Calculated properties

Heusler SnCuRh₂ [Fm-3m] was studied in r2SCAN, where its mass density equals 11.05 g/cm3, its energy relative to competing phases equals -87 meV/atom, its cohesive energy E_c equals 4.85 eV atom⁻¹ and its density of states at the Fermi level equals 0.39 per eV per atom.
Within r2SCAN+rVV10, Zn₄Cs₃Sb₅O₁₈ [R32] is found to have a magnetic moment of 0.00 μB per atom.
Within r2SCAN, LiPO2F2 [P42mc] is found to have a formation energy of -2.66 eV atom⁻¹.
Al₂Se₃ [Cmc2₁] was studied in HSE06, where its V/N equals 24.9 A^3/atom. When Al2Se3 (Cc) is measured, the volume is 24.63 Å³/atom (diffraction).
IrLaKH₅ [P4/nmm] was studied in r2SCAN, where its magnetic moment equals 0.00 μB per atom.
Within r2SCAN, MnCaGe [P-62m] is found to have a formation energy of -0.52 eV atom⁻¹.
Au₂NpGe₂ [I4/mmm] was studied in r2SCAN, where its mass density equals 12.73 g/cm3, its cohesive energy E_c equals 4.19 eV atom⁻¹ and its density of states at the Fermi level equals 0.27 per eV per atom.
Be₁₁C₄N₂ [P3m1] was studied in r2SCAN+rVV10, where its V/N equals 6.8 A^3/atom.
GaLiH₄ [I4₁/amd] was studied in r2SCAN, where its magnetic moment equals 0.00 μB per atom.
HgNO3 [P21/c] was studied in r2SCAN+rVV10, where its calculated E_g^dir equals 2.90 eV.
Within HSE06, Mn₂NaSbO₆ [C2/m] is found to have a calculated band gap E_g of 2.38 eV.
Ag₃TlTe₂ [Ama2] was studied in PBE, where its magnetic moment equals 0.00 μB per atom.